{"formula": "15R-zinc monosulfide", "xc": "PET-OMAD-S (machine-learned potential)", "formation energy from the elements [eV per atom]": -0.83, "observed": "ZnS (F-43m): formation enthalpy -206.1 kJ/mol"}
{"formula": "HfNbN2", "sg": "P4/mmm, #123", "xc": "PBEsol", "formation energy from the elements [eV per atom]": -1.58}
{"formula": "SrTi2SnO6", "sg": "Fm-3m, #225", "xc": "MACE-MPA-0 (machine-learned potential)", "formation energy from the elements [eV per atom]": -2.83}
{"formula": "P2MnFeO6", "sg": "R3m, #160", "xc": "PBEsol", "formation energy from the elements [eV per atom]": -1.45}
{"formula": "Sn2Ga2S5", "sg": "P-3m1, #164", "xc": "LDA", "formation energy from the elements [eV per atom]": -0.55}
{"formula": "Ti2AlC MAX phase", "sg": "P63/mmc, #194", "xc": "r²SCAN", "remark": "doubtful: it includes the strain energy of another functional's geometry", "formation energy from the elements [eV per atom]": -0.81}
{"formula": "NbMo3Se2Te6", "sg": "Cm, #8", "xc": "rev-vdW-DF2", "formation energy from the elements [eV per atom]": -0.39}
{"formula": "TaVTe2", "sg": "R-3m, #166", "xc": "PBE", "remark": "doubtful: it includes the strain energy of another functional's geometry", "formation energy from the elements [eV per atom]": 0.43}
{"formula": "TiWO5", "sg": "Pmn21, #31", "xc": "PBEsol", "formation energy from the elements [eV per atom]": -2.52}
{"formula": "WSiC2", "sg": "P3m1, #156", "xc": "PET-MAD-S 1.6 (machine-learned potential)", "formation energy from the elements [eV per atom]": 0.16}
{"formula": "CaSnBi2", "sg": "P4/mmm, #123", "xc": "PET-OMAD-S (machine-learned potential)", "formation energy from the elements [eV per atom]": -0.45}
{"formula": "AuCu2Sn", "sg": "F-43m, #216", "xc": "r²SCAN+rVV10", "remark": "doubtful: it includes the strain energy of another functional's geometry", "formation energy from the elements [eV per atom]": 0.08}
{"formula": "lead metastannate (PbSnO3)", "sg": "Amm2, #38", "xc": "LDA", "remark": "doubtful: it includes the strain energy of another functional's geometry", "formation energy from the elements [eV per atom]": -1.67}
{"formula": "Na4SrS2F2", "sg": "P4/mmm, #123", "xc": "PBE+D3(BJ)", "formation energy from the elements [eV per atom]": -1.84}
{"formula": "CoPt2Fe", "sg": "I-4m2", "xc": "WC", "remark": "doubtful: it includes the strain energy of another functional's geometry", "formation energy from the elements [eV per atom]": -0.12}
{"formula": "GeSc3SbS7", "sg": "P3m1, #156", "xc": "rVV10", "formation energy from the elements [eV per atom]": -1.39}